Simulation summary

* hexagonal RuAg in P-6m2, hexagonal: r2SCAN (remark: without LO-TO splitting) highest zone-center phonon frequency 206 cm-1
* Na2MnF4 in I4/mmm: HSE06 largest spin moment on one atom 4.595 μB
* tetragonal GeHgSTe in P4/mmm, tetragonal: PET-MAD-S 1.6 (machine-learned potential) elastic constant C44 20.95 GPa
* MgO in Fm-3m: PBE shear modulus (Hill average) 120.0 GPa, Young's modulus (Hill average) 285.1 GPa, elastic constant C11 275.1 GPa, elastic constant C12 91.09 GPa, elastic constant C44 143.3 GPa; vs observed: shear modulus 130 GPa (periclase, 298 K), Young's modulus 310 GPa (at room temperature, on a single crystal), C11 286 GPa (periclase, single crystal, 298 K), C12 95.4 GPa (single crystal, 298 K, adiabatic), C44 155 GPa (periclase, single crystal, 298 K, adiabatic)